First-principles data

At the mBEEF level, Ba2TiTaO6 in #225 shows a formation energy of -3.28 eV/atom.
According to GGA-PBEsol, PtAl in #129 has a formation energy of -0.96 eV/atom. When PtAl (P213) is measured, the formation enthalpy is -199.9 kJ/mol (quoted from the de Boer and Pretorius compilations).
According to HSE, Ti3AsN2 in #194 (remark: doubtful: it includes the strain energy of another functional's geometry) has a formation energy of -1.48 eV/atom.
At the optPBE-vdW level, LiLa2FeO6 in #148 (remark: not the ground state) shows a formation energy of -2.77 eV/atom.
At the SevenNet-l3i5 (machine-learned potential) level, K2PI5 in #107 shows a formation energy of -0.86 eV/atom.
According to r²SCAN, Pb3HgS2Se2 in #160 has a formation energy of -0.52 eV/atom.
According to WC, Ca2Cu3 in #71 (remark: doubtful: it includes the strain energy of another functional's geometry) has a formation energy of -0.07 eV/atom.
According to MS-PBEl, InBiO4 in #63 has a formation energy of -0.86 eV/atom.